* BaPtGa₂ in No. 166: r2SCAN volume 24.1 Å³/atom
* Ti2Al in P63/mmc: HSE06 electronic density of states near the Fermi level (within about 0.2 eV) 0.742 states/eV per atom
* Sc₂Y in No. 139: PBEsol mass density 3.824 g/cm3, average nearest-neighbor distance ⟨dNN⟩ 3.249 Å, lattice parameter a 3.336 Å, lattice parameter c 13.95 Å, Sc-site bond length averaged over the 12 nearest neighbours 3.303 Å
* Ir₂Cu₃Al₃ in No. 189: PBEsol ΔHf -0.41 eV/atom
* Ga₄AlAs₂Sb₃ in No. 44: PBEsol lowest ω_opt(Γ) (< 0 if imaginary) 48.58 cm-1, average lattice thermal conductivity at 300 K 17.16 W m-1 K-1, directionally averaged lattice thermal conductivity at 300 K without isotope scattering 17.38 W m-1 K-1
* MgAl₂Te₄ in No. 111: r2SCAN ΔHf -0.70 eV/atom
* CrRu₂Pb in No. 166, in the CrRu₂Sn lattice: PBEsol+DMFT calculated E_gap 0.00 eV
* Zr₂Pt₂SnSi in No. 160: r2SCAN calculated E_gap 1.22 eV
* Cs₄Ca₂MgZnAs₄ in No. 121: PBEsol ΔHf -0.71 eV/atom
* CaYAuAg in F-43m: HSE06 second-order elastic constant C44 28.36 GPa, Voigt-Reuss-Hill Poisson ratio ν_VRH 0.315, polycrystalline longitudinal sound velocity 3.564 km/s, transverse elastic wave velocity in the polycrystal 1.854 km/s, ΘD (elastic) 214.4 K
* MnCo3Ni in Cm: HISS (remark: doubtful: the cell isn't fully relaxed) calculated E_gap 0.00 eV
* BiAlF₆ in No. 148: vdW-DF3-opt2 (remark: doubtful: it relaxed to a cell whose proportions differ from the given one's by over 8%) second-order elastic constant C33 76.63 GPa, second-order elastic constant C44 44.39 GPa, Voigt-Reuss-Hill Poisson ratio ν_VRH 0.160, polycrystalline longitudinal sound velocity 3.362 km/s, transverse elastic wave velocity in the polycrystal 2.140 km/s, ΘD (elastic) 292.9 K
* CuZnGaSe₃ in No. 8: PBEsol volume 21.8 Å³/atom
* Al2O3 in P63/mmc: LDA volume 8.8 Å³/atom; vs experimental value: Al2O3 (R-3c): volume 8.53 Å³/atom (diffraction)
* LiLu₂RuO₆ in No. 14, [010] axis strained uniaxially by -2.4%: r2SCAN magnetic moment per atom 0.30 μB per atom
* MgTiAu₂ in No. 194, in the MgScAu₂ lattice: r2SCAN (remark: doubtful) ab-plane electron-phonon resistivity at 300 K 158.2 μΩ·cm, phonon contribution to the c-axis resistivity at 300 K 141.9 μΩ·cm, e-ph coupling constant 0.343, electronic mean free path ℓ at 300 K 4.104 nm
* Ga₂Al₂N₃P in No. 156, +1.6% (0001) biaxial strain: PBEsol calculated E_gap 0.00 eV
* Ir₇Cd in No. 225: PET-MAD-S 1.6 (machine-learned potential) ΔHf 0.14 eV/atom
* TaMn₄Rh in No. 216: PBEsol ΔHf -0.20 eV/atom
* Ca2AlSbO6 in C2/m: Hartree-Fock+SOC lowest ω_opt(Γ) (< 0 if imaginary) 57.11 cm-1
* ZnLaCoAl₂ in No. 123: PBEsol (remark: without LO-TO splitting) highest phonon wavenumber at q = 0 (without LO–TO splitting) 466 cm-1
* Sr2PtSe in P4/mmm: PBEsol lowest ω_opt(Γ) (< 0 if imaginary) 42.85 cm-1
* Au₃SbSe₄ in No. 215: PET-MAD-S 1.6 (machine-learned potential) (remark: without LO-TO splitting) highest phonon wavenumber at q = 0 (without LO–TO splitting) 144 cm-1
* VCu in No. 65, in the VIr lattice: AM05 electronic density of states near the Fermi level (within about 0.2 eV) 1.362 states/eV per atom, mean magnitude of the group velocity on the Fermi surface 1.858 10⁵ m/s